First-principles data

DFT (PBE) run on BaPbTi2O6 in Pmm2, No. 25 finished: density = 6.416 g/cm^3, average distance from each atom to its closest neighbor = 2.025 Å, cell length a = 3.908 Å, unit-cell edge length b = 7.806 Å, ⟨d⟩ from the Ba site to its 8 NNs = 2.779 Å
r2SCAN+D3(BJ)-ATM run on TaVSe5 in Pm, No. 6 finished: magnetization M = 0.07 μB per atom
HSE06 hybrid DFT run on zirconium orthosilicate in P-3m1, No. 164 finished: theoretical direct gap E_g,dir = 5.342 eV
DFT-LDA run on wurtzite ZnO in P63mc, -2% uniaxial strain along [1-100] finished: lowest ω_opt(Γ) (< 0 if imaginary) = 87.31 cm⁻¹
BLYP run on titanium mononitride finished: DOS within ~0.2 eV of E_F = 0.459 states/eV per atom, average v_F = 6.567 10⁵ m/s, Hill shear modulus = 172.7 GPa, VRH Young's modulus = 424.5 GPa, single-crystal elastic constant C11 = 517.2 GPa, single-crystal elastic constant C12 = 132.7 GPa [expt.: shear modulus = 210 GPa (polycrystal, 298 K), Young's modulus = 350 GPa, C11 = 625 GPa (cubic), C12 = 165 GPa (cubic)]
DFT (PBEsol) run on niobium tetratelluride in P4/mcc, No. 124 finished: density = 7.012 g/cm^3, average distance from each atom to its closest neighbor = 2.867 Å, cell length a = 6.497 Å, length of lattice vector c = 6.770 Å, ⟨d⟩ from the Nb site to its 8 NNs = 2.867 Å [expt.: a = 6.502, c = 6.836 Å (295 K, powder XRD)]
DFT (PBE) run on KCu2NbSe4 in Ama2, No. 40 (remark: doubtful) finished: direction-averaged hole mass m_h (harmonic mean) = 0.939 m_0
AM05 run on Mo3Fe3Sn2 in Amm2, No. 38, +2.4% uniaxial strain along [001] finished: theoretical band gap E_g = 0.00 eV
MACE-MPA-0 (machine-learned potential) run on HfWO5 in I4mm finished: V/N = 20.0 Å3/atom
PBE+D3(BJ) run on Zr2S3Se in P3m1, No. 156 (remark: doubtful) finished: length of lattice vector c = 12.09 Å
DFT (PBEsol) run on GaAlS3 in C2/m finished: formation energy = -0.88 eV atom⁻¹
DFT (PBEsol) run on GeSi2O6 in C2, No. 5, -1.2% biaxial strain in the (001) plane finished: strain energy = 0.968 meV/atom, mean biaxial stress (tension positive) = -0.983 GPa
MACE-MPA-0 (machine-learned potential) run on L10 NiFe in P4/mmm, No. 123 finished: single-crystal elastic constant C44 = 115.0 GPa, ν (Hill average) = 0.292, polycrystalline P-wave velocity = 5.946 km s⁻¹, polycrystalline transverse sound velocity = 3.225 km s⁻¹, elastic-constant Debye temperature T_D = 476.2 K [expt.: NiFe (alloy, Fm-3m): Debye temperature = 419 K (from elastic constants, from low-temperature single-crystal elastic constants)]
DFT-LDA run on CaBaH4 in P-6m2, No. 187 (remark: doubtful: the gap is so narrow that the bands may be inverted) finished: direction-averaged hole mass m_h (harmonic mean) = 0.253 m_0
PBE+D3(BJ) run on SnO2 in P63mc finished: V/N = 13.3 Å3/atom [expt.: SnO2 (P42/mnm): volume = 11.91 Å³/atom (diffraction)]
DFT-LDA run on MnFePdPt in Pmm2, No. 25 (remark: not the ground state) finished: V/N = 13.2 Å3/atom
DFT (PBEsol) run on CdCuO2 in P4/mmm finished: density = 7.562 g/cm^3, average distance from each atom to its closest neighbor = 2.053 Å, cell length a = 3.831 Å, length of lattice vector c = 3.112 Å, ⟨d⟩ from the Cd site to its 8 NNs = 2.468 Å
DFT (PBE) run on BaYbPBr in R3m, No. 160, -3.6% uniaxial strain along [0001] finished: V/N = 31.6 Å3/atom
PET-OMAD-S (machine-learned potential) run on B2AsSb in P3m1, No. 156 finished: lowest ω_opt(Γ) (< 0 if imaginary) = 86.67 cm⁻¹
r2SCAN meta-GGA run on K4PbO4 in P-1, No. 2, at 1.5 GPa finished: theoretical direct gap E_g,dir = 2.260 eV
PET-OMat-S (machine-learned potential) run on cubic SrVO3 in Pm-3m, -1% biaxial strain in the (110) plane finished: V/N = 11.8 Å3/atom [expt.: unstrained SrVO3 (Pm-3m): volume = 11.33 Å³/atom (diffraction)]
DFT (PBE) run on CrWN2 in P-3m1, No. 164 (remark: doubtful) finished: V/N = 9.2 Å3/atom
PBE0@PBE run on K2Al2SO3 in R-3m, No. 166 finished: theoretical direct gap E_g,dir = 4.820 eV
DFT (PBEsol) run on RbKPtI6 in F-43m, No. 216, +1.5% uniaxial strain along [111] (remark: doubtful: the gap is so narrow that the bands may be inverted) finished: electron effective mass m* = 0.28 m_0